Computed values

C$_{2}$Ge$_{2}$Si$_{3}$Sn in Cmm2, #35, under 7.5 GPa pressure by PBEsol -> theoretical band gap E$_{g}$ 0.00 eV
Cd$_{2}$Mn$_{3}$O$_{8}$ in C2/m, #12 by PBE+U -> a 10.90 angstrom, cell length b 5.926 angstrom, c 5.038 angstrom, β angle of the conventional unit cell 108.6 ° [measured: a = 10.8, b = 5.8, c = 4.93 Å (powder X-ray diffraction, on the paper's own axes)]
GeNi$_{2}$Si in Pmn2$_{1}$, #31, uniaxial [100] strain of +2% by PET-OMAD-S (machine-learned potential) -> cell volume per atom 12.5 Å³/atom
Bi4TeSe in P-3m1 by r2SCAN+D3(BJ) -> ΔE$_{f}$ -0.15 eV/atom
Fe$_{3}$Ni$_{3}$O$_{8}$ in Imm2, #44, uniaxial [001] strain of +1.6% by PBEsol (remark: doubtful) -> a 5.577 angstrom, cell length b 5.703 angstrom, c 8.278 angstrom, crystallographic density D$_{x}$ 5.949 g/cm3, average nearest-neighbor distance ⟨d$_{NN}$⟩ 1.892 angstrom, minimum first-shell coordination distance d$_{min}$ of O 1.862 angstrom
Al$_{2}$As$_{4}$BGa in Cm, #8, uniaxial [100] strain of +1.6% by r²SCAN -> distance from arsenic to the furthest atom in its first coordination sphere 2.508 angstrom, average lateral strain -0.374 %
MoS$_{8}$W$_{3}$ in P-6m2, #187, under 4 GPa pressure by PBE+D3(BJ) -> cell volume per atom 16.4 Å³/atom
Cd$_{3}$MgO$_{6}$Sn$_{2}$ in P4mm, #99 by LDA (remark: doubtful: it includes the strain energy of another functional's geometry) -> ΔE$_{f}$ -1.13 eV/atom